At the SevenNet-0 (machine-learned potential) level, orthorhombic ordered Sn0.5Ge0.5O2 (Pmmm) shows an atomic volume of 11.2 Å³/atom.

According to PBEsol, hexagonal NaBaP (P-62m) has an atomic volume of 27.5 Å³/atom. As measured, it has a volume of 28.37 Å³/atom (diffraction).

According to PBE+D3(BJ), 1T-SnSSe has an atomic volume of 23.9 Å³/atom.

According to PBE, AgGaTe2 (I-42d) has an atomic volume of 31.6 Å³/atom. When it is measured, the volume is 29.51 Å³/atom (diffraction).

According to PBE, orthorhombic ordered MoAs0.5P0.5 (Pmc2_1) has an atomic volume of 15.6 Å³/atom.

According to SevenNet-0 (machine-learned potential), rhombohedral CsO3Cl (R3m) has an atomic volume of 21.4 Å³/atom. In the lab, it shows a volume of 19.67 Å³/atom (298 K, diffraction).

At the SevenNet-0 (machine-learned potential) level, hexagonal Ti2Co3Ga (P6_3/mmc) shows an atomic volume of 12.9 Å³/atom.

According to SevenNet-l3i5 (machine-learned potential), body-centered cubic silver(I) phosphate has an atomic volume of 14.3 Å³/atom. When Ag3PO4 (P-43n) is measured, the volume is 13.68 Å³/atom (diffraction).

According to PBEsol, orthorhombic ordered Cs0.25Na0.25K0.5Cl (Amm2) has an atomic volume of 31.7 Å³/atom.

According to r2SCAN+D4, monoclinic Li2H2SO5 (P2_1) has an atomic volume of 9.9 Å³/atom. When Li2H2SO5 (P21) is measured, the volume is 10.33 Å³/atom (diffraction).

At the PBEsol level, cubic La3GaBr3 (Pm-3m) shows an atomic volume of 31.5 Å³/atom. As measured, it has a volume of 32.03 Å³/atom (diffraction).

At the r2SCAN level, tetragonal GeBi2Te4 (I-4m2) shows an atomic volume of 33.6 Å³/atom. As measured, GeBi2Te4 (R-3m) has a volume of 29.61 Å³/atom (diffraction).